Computed values

1. Zn2Cd2SSe3 (P-421m): SevenNet-0+D3(BJ) (machine-learned potential) shear modulus (Hill average) 15.12 GPa, Young's modulus (Hill average) 41.79 GPa, elastic constant C11 69.49 GPa, elastic constant C12 53.24 GPa, elastic constant C13 53.01 GPa, elastic constant C33 75.86 GPa
2. CoCu (P-3m1): DFT (r2SCAN) (remark: without LO-TO splitting) highest zone-center phonon 279 cm⁻¹
3. monoclinic KCsI2O6 (Pm, monoclinic): hybrid DFT (HSE06) theoretical band gap 4.21 eV
4. PdHgF6 (R-3): PBE0 theoretical smallest direct gap 4.268 eV
5. tetragonal RhCuCo4Ti2 (P4/mmm, tetragonal): DFT-PBEsol volume 11.7 Å³ per atom
6. orthorhombic SnTi3, [100]–[010] shear strain: +3.38%: PET-MAD-S 1.6 (machine-learned potential) (remark: doubtful: this method may have relaxed the cell to another structure than the given one) energy relative to the unstrained cell 0.124 meV/atom, shear stress -0.031 GPa
7. orthorhombic IrRu3Zr2Si2Ge (Amm2, orthorhombic): DFT-PBEsol density of states within about 0.2 eV of the Fermi level 0.514 states/eV per atom
8. orthorhombic Ge2N2O (Cmc21, orthorhombic), [010] axis strained uniaxially by -1%: DFT-PBEsol volume 13.7 Å³ per atom; vs expt.: unstrained Ge2N2O (Cmc21): volume 13.68 Å³/atom (diffraction)
9. monoclinic HfCu2SSe2 (C2/m, monoclinic), [010] axis strained uniaxially by +2.4%: MACE-MPA-0 (machine-learned potential) volume 21.1 Å³ per atom
10. monoclinic C4H16Cl4FeN2 (P21/c, monoclinic): TM largest spin moment on one atom 3.446 μB
11. trigonal YLaSiN2O2 (P3m1, trigonal), same cell size and shape as LaYCN2O2: DFT-PBEsol (remark: doubtful) hole mass (harmonic mean over directions) 1.925 m_e
12. trigonal Cu7CdO8 (P3m1, trigonal), (0001) biaxial strain, ε = -1%: DFT (r2SCAN) volume 11.6 Å³ per atom
13. rhombohedral ordered Sc0.5Ga0.5N (R-3m, rhombohedral): PET-MAD-S 1.6 (machine-learned potential) lowest optical phonon at the zone centre (negative if imaginary) 142.8 cm⁻¹
14. orthorhombic Ni3CoPd2Ir2Si4 (Fmm2, orthorhombic): DFT (r2SCAN) volume 12.3 Å³ per atom
15. tetragonal GaCuNi2 (P4/mmm, tetragonal): PBEsol+DMFT largest lasting moment of a d shell in the paramagnet 0.043 μB, largest instantaneous moment of a d shell 0.978 μB, mass enhancement of the quasiparticles 1.292
16. cubic RhGe2 (Fm-3m, cubic): hybrid DFT (HSE06) theoretical band gap 0.00 eV
17. trigonal Ga2B2NP3 (P3m1, trigonal): DFT-PBEsol volume 14.0 Å³ per atom
18. orthorhombic BiSc3Se2 (Immm, orthorhombic), same cell size and shape as Sc3BiTe2: rSCAN density of states within about 0.2 eV of the Fermi level 0.702 states/eV per atom
19. monoclinic PtSnTiSe6 (Cm, monoclinic): rev-vdW-DF2 formation energy -0.59 eV per atom
20. 2H-NbS2 (P63/mmc), started as trigonal prismatic (2H): r2SCAN+D3(BJ) density of states within about 0.2 eV of the Fermi level 0.892 states/eV per atom, shear modulus (Hill average) 24.94 GPa, Young's modulus (Hill average) 64.75 GPa, elastic constant C11 183.1 GPa, elastic constant C12 71.55 GPa, elastic constant C13 9.08 GPa
21. C6H8FNO2 (P41): HSE06+D3 lattice constant a 6.550 Å, lattice constant c 13.94 Å, density 1.612 g/cm³, mean distance to the nearest neighbour 1.133 Å; vs expt.: a = 6.596, c = 13.975 Å (150 K, diffraction)
22. rhombohedral Ga3InBAs5 (R3m, rhombohedral): PET-MAD-S 1.6 (machine-learned potential) volume 22.0 Å³ per atom
23. Pd8Al (I4/mmm): DFT-PBEsol lowest optical phonon at the zone centre (negative if imaginary) 112.1 cm⁻¹
24. tetragonal InAg4Mn3 (I4/mmm, tetragonal): MACE-MPA-0 (machine-learned potential) (remark: not the ground state) formation energy 0.19 eV per atom